Computed values

BaSr<sub>4</sub>Mg<sub>5</sub> (P4/mmm, No. 123) by r2SCAN -> bulk modulus 20 GPa
Tl4GeS4 (Cc) by r2SCAN+rVV10 -> volume 27.3 Å³/atom [experimental value: volume = 27.51 Å³/atom (diffraction)]
Y<sub>4</sub>RuIn<sub>2</sub> (C2/m, No. 12) by r2SCAN -> quadrupole coupling size (In) 205 MHz, highest NQR line (In) 33.8 MHz
V<sub>4</sub>W<sub>4</sub>Mo<sub>3</sub> (C2/m, No. 12) by r2SCAN -> width of hyperbolic range 0.00 eV, mean interband ε2 from 800 to 2500 nm 46
U3O8 (Cmmm) by r2SCAN+U -> mean Bader charge (U) 2.99 e, mean Bader charge (O) -1.12 e
IF<sub>3</sub> (Pnma, No. 62) by r2SCAN+rVV10 -> formation energy -1.46 eV/atom
CsAgMgTe<sub>2</sub> (I-4m2, No. 119) by r2SCAN+rVV10 -> shear modulus 13.5 GPa, Young's modulus 34.3 GPa, Poisson ratio 0.27, density 5.26 g/cm³, hydrostatic bulk modulus 24.5 GPa, universal anisotropy index 0.32
Ni<sub>3</sub>AlGe (P-1, No. 2) by r2SCAN -> absorption of a small sphere in water (400 to 700 nm) 18 μm²/μm³, absorption of a small sphere in water (700 to 1350 nm) 5.6 μm²/μm³
Ti8ZnSb2 (C2/m) by r2SCAN -> calculated band gap with spin-orbit coupling 0.00 eV
Na<sub>2</sub>Ni<sub>3</sub>F<sub>8</sub> (C2/m, No. 12) by HSE06 -> calculated band gap 6.16 eV
PtSnS (P213) by r2SCAN -> elastic constant (C11) 232 GPa, elastic constant (C12) 70.1 GPa, elastic constant (C44) 57.9 GPa
RbCaAs (P4/nmm) by r2SCAN+rVV10 -> mean Bader basin volume (Rb) 33.1 Å³, mean Bader basin volume (Ca) 15.8 Å³, mean Bader basin volume (As) 54.2 Å³
La<sub>2</sub>Pt<sub>8</sub>Sn (Amm2, No. 38) by r2SCAN -> states at the Fermi level per eV per atom of its element (La 5d) 0.28, states at the Fermi level per eV per atom of its element (La 4f) 0.043, states at the Fermi level per eV per atom of its element (Pt 5d) 0.41, states at the Fermi level per eV per atom of its element (Sn 5s) 0.050, states at the Fermi level per eV per atom of its element (Sn 5p) 0.31
La<sub>2</sub>ScAs<sub>2</sub> (P4/mbm, No. 127) by r2SCAN+rVV10 -> volume 25.8 Å³/atom
Au<sub>5</sub>Sn (Cmmm, No. 65) by r2SCAN -> mean interband ε2 from 800 to 2500 nm 43
Ca<sub>3</sub>IrAl<sub>3</sub>Ge<sub>2</sub> (P-62m, No. 189) by r2SCAN -> electrons per atom (filled shells, Ge 4p) 3.6, band centre from the Fermi level (filled shells, Ge 4p) -1.91 eV
C11H17NO3 (P1) by r2SCAN+rVV10 -> energy above hull 182 meV/atom, cohesive energy 4.55 eV/atom, density 1.32 g/cm³
Cu<sub>2</sub>ZrTe<sub>2</sub>S (C2/m, No. 12) by r2SCAN -> elastic constant (C11) 96.9 GPa, elastic constant (C12) 33.0 GPa, elastic constant (C13) 31.4 GPa, elastic constant (C22) 109 GPa, elastic constant (C23) 30.9 GPa, elastic constant (C33) 61.2 GPa
KEuZnTe<sub>3</sub> (Cmcm, No. 63) by r2SCAN+rVV10 -> electrons per atom (filled shells, K 3p) 6.0, band centre from the Fermi level (filled shells, K 3p) -13.71 eV, electrons per atom (filled shells, Eu 5d) 1.8, electrons per atom (filled shells, Eu 4f) 6.6, band centre from the Fermi level (filled shells, Eu 4f) -0.56 eV, electrons per atom (filled shells, Zn 3d) 10
Pb<sub>4</sub>CdTe<sub>5</sub> (I4/mmm, No. 139) by r2SCAN shifted to the HSE06 gap+SOC -> refractive index at long wavelengths 5.44, electronic permittivity 29.6, refractive index at 589 nm 4.79, birefringence at long wavelengths 0.077, birefringence at 589 nm 1.489, onset of direct absorption at 1 per μm 0.55 eV
ScTiCo<sub>4</sub>Al<sub>2</sub> (P4/mmm, No. 123) by r2SCAN -> volume 12.8 Å³/atom
Zr12ZnIn3 (P4/mmm) by r2SCAN -> permittivity at 633 nm (ε1) -3.5, permittivity at 633 nm (ε2) 22
Mn2N (C2/m) by r2SCAN (remark: metallic, and in good metals electrons carry most of the heat) -> bulk over shear modulus 1.08, longitudinal sound speed 6.20 km/s, transverse sound speed 3.99 km/s, mean sound speed 4.38 km/s, Debye temperature 585 K, minimum lattice thermal conductivity 1.6 W/(m K)
Fe<sub>3</sub>Al (P4/mmm, No. 123) by r2SCAN -> resistivity times mean free path along worst axis 14.1 ×10⁻¹⁶ Ω m², spin polarisation of current 75 %